Calculated properties

(0001)-oriented beta-Si₃N₄ surface, 4.4 Å film
functional: PBE0@PBE
E_vac − E_CBM: 3.79 eV
experiment: Si3N4 (amorphous): electron affinity 2.1 eV

(001)-oriented Ag1 Al1 surface [#141], 8.4 Å film
functional: GGA-PBE
surface energy per unit area: 0.96 J/m²

RuO2 [P42/mnm], (100) surface, 6.7 Å film
functional: AM05
density of states within about 0.2 eV of the Fermi energy: 0.694 states/eV per atom

(010)-oriented ordered PtGe₀.₅Si₀.₅ surface [#11], 7.3 Å film
functional: GGA-PBE
mean nearest-neighbor separation: 2.414 angstrom
film thickness (nucleus to nucleus): 5.955 angstrom
closest atom–atom distance: 2.367 angstrom

Al2 Mn1 Te4 [#121]
functional: GGA-PBE
highest spin magnetic moment among all atomic sites: 4.164 Bohr magnetons

cubic GaP
functional: GFN1-xTB (tight binding)
highest phonon frequency at q = 0 for the cell used in the calculation: 314.6 1/cm

ordered GaTe₀.₂₅Se₀.₂₅S₀.₅ [#156], neutral Se vacancy defect, 32-atom cell, from the pure elements
functional: rev-vdW-DF2
remark: doubtful: it includes the strain energy of another functional's geometry
formation energy: 2.77 eV

LiGaS2 [P-3m1], (10-10) surface, 12.2 Å film
functional: GGA-PBEsol
surface energy per unit area: 0.52 J/m²

hexagonal H₂CdO₂, In incorporated on the Cd sublattice, under +1% of biaxial strain in the (0001) plane (on the ordered crystal's own axes), 1 in 6
functional: GGA-PBE
remark: doubtful: it includes the strain energy of another functional's geometry
substitutional energy: 0.01 eV

ordered Mg₀.₅Zn₀.₅SnO₃ [#146]
functional: GGA-PBE
average volume per atom: 11.8 Å3/atom

InAlGa2O6 [R3]
functional: PBE+D3(BJ)
electron effective mass m*: 0.23 m0

S2 Sc6 Se3 Te4, 2D form
functional: GGA-PBE
remark: doubtful: it includes the strain energy of another functional's geometry
ΔEf: -1.50 eV per atom

(100)-oriented ordered Ta₀.₅Nb₀.₅Se₄ surface [#89], 18.0 Å film
functional: GGA-PBE
surface energy per unit area: 0.05 J/m²

ordered SnS₁.₂₅Se₀.₇₅ [#8], 2D form, 1 layer
functional: PBE+D3(BJ)
remark: doubtful
E_vac − E_CBM: 5.16 eV

Mn2 P2 Pt1 Ru1 [#31], Co incorporated on the Mn sublattice (3-fold site), 12.5% Co
functional: revPBE
density of states within about 0.4 eV of the Fermi energy: 0.457 states/eV per atom
spin polarisation near the Fermi level: -30.09 %
total magnetization of the cell: 22.58 Bohr magnetons
highest spin magnetic moment among all atomic sites: 3.117 Bohr magnetons

(100)-oriented θ-Al₂O₃ surface [#12], 17.4 Å film
functional: rigid-ion Morse (force field)
surface energy per unit area: 1.73 J/m²
experiment: Al2O3 (phase not stated): mean surface energy 0.905 J/m² (polycrystal)

S2 W1 [#194], 2D form, 3 layers
functional: PBE+SOC
E_vac − E_CBM: 4.06 eV
experiment: S2 W1 (R3m): electron affinity 3.62 eV (film, 1 layer, inverse photoemission with UPS)

Ba1 Ge1 Mg1, (100) surface slab, about 12 Å thick, with Ag for the outermost Mg
functional: GGA-PBE
density of states within about 0.2 eV of the Fermi energy: 0.596 states/eV per atom

Mg4I5Br3 [Cm], sheet, 2 layers
functional: r2SCAN+D3(BJ)
ionization energy: 6.76 eV

(110)-oriented Heusler TiFe₂Sn surface [#225], 4.2 Å film
functional: r²SCAN
remark: doubtful
density of states within about 0.2 eV of the Fermi energy: 0.911 states/eV per atom
spin polarisation near the Fermi level: -38.06 %
highest spin magnetic moment among all atomic sites: 2.528 Bohr magnetons

BiSeI [Pnma]
functional: GGA-PBEsol
computed minimum direct band gap: 1.431 eV
experiment: BiSeI (Pnma): smallest direct gap 1.39 eV (film, room-temperature photoluminescence peak)

Ag1 Li2 Sn2 [#141]
functional: WC
density of states within about 0.2 eV of the Fermi energy: 0.244 states/eV per atom

Co [Fm-3m]
functional: GGA-PBE
total magnetic moment per atom: 1.65 Bohr magnetons per atom
experiment: saturation moment per atom 1.7 μB (close-packed cubic)

(001)-oriented Cr2 O6 V1 surface [#136], 17.1 Å film
functional: rSCAN
remark: doubtful: it includes the strain energy of another functional's geometry
surface energy per unit area: 1.69 J/m²

Mo1 S4 Ta1 [#187], Cr incorporated on the Mo sublattice, under +1% of biaxial strain in the (0001) plane, 1 in 4
functional: r2SCAN+rVV10
remark: doubtful: the cells may differ in a second way, such as a distortion that only some of them made, so their differences needn't come from the stated change
density of states within about 0.4 eV of the Fermi energy: 0.313 states/eV per atom

O5 V2, (010) surface slab, about 12 Å thick, with S for the outermost O
functional: GGA-PBE
E_vac − E_CBM: 5.58 eV

Au3Li [Pm-3m]
functional: GGA-PBEsol
mean Fermi speed: 8.117 10⁵ m/s

PdPtTe4O10 [P-1]
functional: rVV10
average volume per atom: 15.3 Å3/atom

Ga2 In1 N3 [#156]
functional: GGA-PBEsol
a: 3.293 angstrom
cell length c: 16.23 angstrom

(010)-oriented ordered InSbSe₀.₅Te₂.₅ surface [#8], 6.4 Å film
functional: GGA-PBE
surface energy per unit area: 0.23 J/m²

(112̄0)-oriented wurtzite CdTe surface [#186], 9.2 Å film
functional: optB88-vdW
E_vac − E_CBM: 4.00 eV
experiment: CdTe (F-43m): electron affinity 4.28 eV (p-type)

ordered Zr₀.₅Ti₀.₅Ge [#187]
functional: PET-OMat-S (machine-learned potential)
ΔEf: -0.60 eV per atom